YRhSn [#189] by r2SCAN+rVV10 => ρ_calc 8.30 g/cc, ΔE vs. competing phases -68 meV/atom, cohesive energy of the solid 5.52 eV/atom, total DOS at the Fermi energy 0.58 per eV per atom
LiCrH2O [#44] by r²SCAN => cell volume per atom 9.3 Å³ per atom
KLaTcO4 [P4/nmm], double counting: following, kelvin: 600 by PBEsol+DMFT at 600 K, paramagnetic => DMFT band gap in the paramagnetic phase 0.8 eV, largest long-time local moment (z component, paramagnetic DMFT) 2.5 Bohr magnetons, maximum DMFT instantaneous local moment √⟨m_z²⟩ 2.78 Bohr magnetons
ZrRhSn [#189] by r²SCAN => magnetic moment 0.00 Bohr magnetons per atom
Ba2Ca3AuSb3 [#193], spin polarization neglected by r²SCAN => ΔEf -1.15 eV/atom
Li2(IO3)2(O2) [#1] by r²SCAN => cell volume per atom 15.3 Å³ per atom [lab value: Li2(IO3)2(O2) (P21/c): volume 14.40 Å³/atom (diffraction)]
BaCa2Sb2 [#139] by HSEsol => theoretical bandgap energy 0.45 eV
NaOH [Pbcm] by r2SCAN+rVV10 => ρ_calc 2.38 g/cc, ΔE vs. competing phases -145 meV/atom, cohesive energy of the solid 3.58 eV/atom [lab value: NaOH (Cmcm): density 2.03 g/cm³, cohesive energy 999.75 kJ/mol (enthalpy of atomisation at 298 K)]
GeVO4 [I41md] by r²SCAN => cell volume per atom 9.6 Å³ per atom
BiCl3 [P-1] by r2SCAN+D4 => cell volume per atom 28.6 Å³ per atom [lab value: BiCl3 (Pna21): volume 27.58 Å³/atom (diffraction)]
HgNiS2 [#12] by r2SCAN+rVV10 => magnetic moment 0.00 Bohr magnetons per atom
Eu(PF6)Cl [#194] by r2SCAN+rVV10 (remark: the magnetic order is undecided) => largest local moment 6.82 Bohr magnetons, Js 0.62 T, E(lowest non-FM order) − E(FM) 0.0 meV per magnetic atom
NaC4PO3 [#39] by r2SCAN+rVV10 => magnetic moment 0.00 Bohr magnetons per atom
LiLaSnP2 [#119] by r²SCAN => ΔEf -0.76 eV/atom
Ag2BrCl3 [R-3m] by a fit to the RPA's screening (on r2SCAN's bands) => inverse range of the dielectric screening 1.23 Å⁻¹
Ca3Ag2 [#148] by r²SCAN => magnetic moment 0.00 Bohr magnetons per atom